Calculated properties

With rVV10, we obtain for TlPbFCl2 (space group P21/m) (remark: without LO-TO splitting) a maximum zone-center phonon frequency (no LO-TO splitting) of 342 cm^-1.
Calculations on CdGePBi (space group I2_12_12_1, #24) with PET-OMat-S+D3(BJ) (machine-learned potential) (remark: without LO-TO splitting) yield a maximum zone-center phonon frequency (no LO-TO splitting) of 331 cm^-1.
With r²SCAN+D3(BJ), we obtain for ordered ZrS0.5Se0.5Te (space group P3m1, #156) (remark: without LO-TO splitting) a maximum zone-center phonon frequency (no LO-TO splitting) of 290 cm^-1.
With HSE, we obtain for Ba2IrZnN (space group P4/mmm, #123) (remark: without LO-TO splitting) a maximum zone-center phonon frequency (no LO-TO splitting) of 794 cm^-1.
With PET-OMat-S (machine-learned potential), we obtain for NiAs-type BaO (space group P63/mmc) (+2.4% uniaxial strain along [1-100], other dimensions held) (remark: without LO-TO splitting) a maximum zone-center phonon frequency (no LO-TO splitting) of 400 cm^-1. In the lab, unstrained BaO (Fm-3m) shows a highest zone-centre phonon of 146 cm⁻¹ (infrared TO mode).
With SevenNet-0 (machine-learned potential), we obtain for ZnZrPbO5 (space group P-1, #2) (remark: without LO-TO splitting) a maximum zone-center phonon frequency (no LO-TO splitting) of 660 cm^-1.
With GGA-PBEsol, we obtain for Si5C (space group P-6m2) (-1% uniaxial strain along [1-100]) (remark: without LO-TO splitting) a maximum zone-center phonon frequency (no LO-TO splitting) of 719 cm^-1.
With MACE-MPA-0 (machine-learned potential), we obtain for Nb2Se5 (space group C2/c, #15) (remark: without LO-TO splitting) a maximum zone-center phonon frequency (no LO-TO splitting) of 248 cm^-1.
Calculations on Ga4NPAs2 (space group P-42m, #111) with HSE12s (remark: without LO-TO splitting) yield a maximum zone-center phonon frequency (no LO-TO splitting) of 474 cm^-1.
Calculations on ordered Ga0.5Al1.5NAs (space group P3m1, #156) (using the GaAl3N2P2 cell parameters) with PET-OMat-S (machine-learned potential) (remark: without LO-TO splitting) yield a maximum zone-center phonon frequency (no LO-TO splitting) of 704 cm^-1.
Calculations on Ba2SrCaS4 (space group Cmmm) with r²SCAN (remark: without LO-TO splitting) yield a maximum zone-center phonon frequency (no LO-TO splitting) of 267 cm^-1.
Calculations on Ag2CdI4 (space group P-42m) with r²SCAN (remark: without LO-TO splitting) yield a maximum zone-center phonon frequency (no LO-TO splitting) of 141 cm^-1.